First-principles data

With r2SCAN, we obtain for Mg3VH7 (P63/mmc) a volume of 9.7 Å³ per atom.

With r2SCAN, we obtain for silver niobate (R-3) a mean Bader charge (Ag) of 0.75 e, a mean Bader charge (Nb) of 2.80 e and a mean Bader charge (O) of -1.18 e.

With r2SCAN, we obtain for La3Ag4Si2 (C2/m) (remark: metallic, and in good metals electrons carry most of the heat) a bulk over shear modulus of 2.23, a longitudinal sound speed of 4.12 km/s, a transverse sound speed of 2.18 km/s, a mean sound speed of 2.44 km/s, a Debye temperature of 251 K and a minimum lattice thermal conductivity of 0.57 W/(m K).

Calculations on K2ZnP2O7 (P42/mnm) with r2SCAN yield a volume of 14.6 Å³ per atom. In the lab, K2ZnP2O7 (P42/mnm) shows a volume of 14.56 Å³/atom (diffraction).

Calculations on Tl2Cd(CO3)2 (R-3m) with r2SCAN+rVV10 yield a mean electron effective mass of 0.62 electron masses.

Calculations on Sr2ScRhO5 (Cmc21) with HSE06 yield a computed band gap of 2.90 eV.

With r2SCAN, we obtain for Ba3Pd6In5 (Immm) an electrons per atom (filled shells, In 5p) of 2.2 and a band centre from the Fermi level (filled shells, In 5p) of -2.38 eV.

With r2SCAN, we obtain for MoCrSi4 (C2/m) a nearest neighbours (Si–Si) of 2.50 Å, a nearest neighbours (Cr–Si) of 2.51 Å and a nearest neighbours (Mo–Si) of 2.58 Å.